* ordered Hg₀.₅Zn₀.₅Se [P3m1]: PET-MAD-S 1.6 (machine-learned potential) volume per atom 26 Å^3/atom
* ordered MgGe₀.₅Sn₀.₅N₂ [Pc]: PET-MAD-S 1.6 (machine-learned potential) volume per atom 13 Å^3/atom
* ordered CdS₀.₅Se₀.₅ [R3̄m]: GGA-PBE volume per atom 22 Å^3/atom
* SnSi₂O₆ [C2]: GGA-PBE volume per atom 15 Å^3/atom
* YNiPt₄ [Cmmm]: DFT-LDA volume per atom 16 Å^3/atom
* ordered Mg₀.₅Zn₀.₅I₂ [P2/m]: PET-OMAD-S+D3(BJ) (machine-learned potential) volume per atom 30 Å^3/atom
* cubic sodium tantalate: GGA-PBE volume per atom 12 Å^3/atom [experiment: volume = 12.15 Å³/atom (diffraction)]
* Ru₂CoNi₃Al₆ [Cmmm]: GGA-PBE volume per atom 13 Å^3/atom
* zinc blende ZnTe: GGA-PBE volume per atom 30 Å^3/atom [experiment: volume = 28.22 Å³/atom (diffraction)]
* α-GeTe [R3m]: GGA-PBEsol volume per atom 26 Å^3/atom [experiment: GeTe (Fm-3m): volume = 27.16 Å³/atom (diffraction)]
* GeSi₃C₃Sn [Pm]: r²SCAN volume per atom 14 Å^3/atom
* Ni₃Te₂ [P2₁/m]: GGA-PBEsol volume per atom 17 Å^3/atom [experiment: volume = 17.41 Å³/atom (diffraction)]
* 2H graphite (carbon): rev-vdW-DF2 volume per atom 9 Å^3/atom [experiment: volume = 8.82 Å³/atom (diffraction)]
* ordered Sn₀.₃₇₅Si₀.₆₂₅ [Amm2]: r²SCAN volume per atom 25 Å^3/atom
* ZnCdO2 [P-4m2]: SevenNet-0 (machine-learned potential) volume per atom 15 Å^3/atom
* HfSi₄C₅ [I4̄]: GGA-PBEsol volume per atom 11 Å^3/atom
* Pb2ZrTiO6 [P4mm]: PW91 volume per atom 14 Å^3/atom
* ZnGeHfSnO₆ [R3]: MACE-MPA-0 (machine-learned potential) volume per atom 13 Å^3/atom
* Ag3NbS4 [P-43m]: GGA-PBEsol volume per atom 26 Å^3/atom
* CuPt-ordered InGaP2 [R3m]: PET-MAD-S 1.6 (machine-learned potential) volume per atom 23 Å^3/atom
* ordered Hf₀.₅Ti₀.₅O₂ [I4₁md]: MACE-MPA-0 (machine-learned potential) volume per atom 12 Å^3/atom
* ordered Si₂.₅Sn₀.₂₅Ge₀.₂₅C₂ [P1]: GFN1-xTB (tight binding) volume per atom 13 Å^3/atom
* In₆P₄SbAs [Pm]: GGA-PBEsol volume per atom 27 Å^3/atom
* ordered MoSe₁.₇₅S₀.₂₅ [R3m]: DFT-LDA volume per atom 19 Å^3/atom
* RbAuC2N2 [R-3]: GGA-PBE volume per atom 27 Å^3/atom [experiment: RbAuC2N2 (C2/c): volume = 22.07 Å³/atom (diffraction)]
* ordered Sn₀.₅Ge₀.₂₅Si₀.₂₅ [R3m]: GGA-PBEsol volume per atom 28 Å^3/atom
* CuSnO₂ [P4mm]: DFT-LDA volume per atom 14 Å^3/atom
* ordered BiSbS₁.₅Se₁.₅ [Cm]: rev-vdW-DF2 volume per atom 27 Å^3/atom
* ZrNbMo₄S₁₂ [Cm]: optB88-vdW volume per atom 19 Å^3/atom
* TiNbO₄ [I4̄m2]: GGA-PBE volume per atom 13 Å^3/atom
* LiNbO3 [C2/c]: MACE-MPA-0+D3(BJ) (machine-learned potential) volume per atom 12 Å^3/atom [experiment: LiNbO3 (R3c): volume = 10.55 Å³/atom (diffraction)]
* hcp aluminum [P6₃/mmc]: GGA-PBEsol volume per atom 16 Å^3/atom [experiment: Al (Fm-3m): volume = 16.60 Å³/atom (diffraction)]